Calculated properties

Ga3In2N5 (space group R3m), -3.6% equibiaxial strain in (0001) | PBEsol | calculated band gap: 0.00 eV [experiment: Ga3In2N5 (alloy, P63mc): band gap = 2.05 eV (film, optical transmission)]
beta-YDS, +0.75% equibiaxial strain in (100) | PBEsol | calculated band gap: 4.82 eV
NbSe8Sn3 (space group P-6m2), uniaxial [11-20] strain of -1.2% | rev-vdW-DF2 | calculated band gap: 0.00 eV
BaAlSiH (space group P3m1), +3% biaxial strain in the (10-10) plane | GW (G₀W₀@PBE) (remark: doubtful: the step to a band edge, which was taken from another method's bands, may not hold here) | calculated band gap: 1.01 eV
BaO6PbZr2 (space group Amm2) | PBE0@PBE | calculated band gap: 5.87 eV
MnO3Zr (space group R-3) | HSE03 | calculated band gap: 4.25 eV
Al2InN6Sc3 (space group P3m1), at 8 gigapascals | LDA (VWN) | calculated band gap: 0.43 eV
ReS4Zn (space group P2/m), at 3 gigapascals | PBE | calculated band gap: 0.00 eV
14H-silicon carbide (space group P3m1) | HSE06@PBE | calculated band gap: 2.75 eV [experiment: SiC (phase not stated): band gap = 3.26 eV]
K2PbSnI6 (space group P4/mmm) | PBEsol+D3(BJ) | calculated band gap: 0.74 eV
W2Mo2Se3Te5 (space group P3m1), -1% uniaxial strain along [0001] | HSE06@PBE | calculated band gap: 0.92 eV
Hf2Se6Ti (space group P-3m1) | vdW-DF-cx | calculated band gap: 0.00 eV
rock-salt MgS (space group Fm-3m) | r2SCAN | calculated band gap: 3.46 eV
Hf2MoN4Zr (space group P4mm), at 4 gigapascals | PBE | calculated band gap: 0.00 eV
GaInNSb (space group Pm) | PBE+D4 | calculated band gap: 0.00 eV
Al2Mg3O6 (space group R3m), +1.6% equibiaxial strain in (0001) | PBEsol | calculated band gap: 3.46 eV
Cd4HgS5 (space group P3m1) | HSE06@PBE | calculated band gap: 1.47 eV
Al2CuTi (space group P4/mmm), keeping the CoCuAl2 lattice | r2SCAN | calculated band gap: 0.00 eV
Mg4TeSe3 (space group R3m), -3% biaxial strain in the (0001) plane, other dimensions held | r2SCAN | calculated band gap: 2.13 eV
fluorite titania | HSEsol | calculated band gap: 2.53 eV [experiment: TiO2 (phase not stated): band gap = 3.1 eV (approximate)]
Ca5O6Zn (space group P-6m2), ε_biax = +3% in the (0001) plane, all other strains zero | HSE06@PBE | calculated band gap: 3.58 eV
C6Si5Sn (space group P3m1), +2.25% equibiaxial strain in (0001) | PBE | calculated band gap: 0.99 eV
GaGe2InTe5 (space group P3m1), +2.25% equibiaxial strain in (0001) | r²SCAN+rVV10 | calculated band gap: 0.00 eV
Bi2GeTe4, nanosheet, in-plane strain: +2%, biaxial | PBE (remark: doubtful: the gap is so narrow that the bands may be crossed or inverted) | calculated band gap: 0.13 eV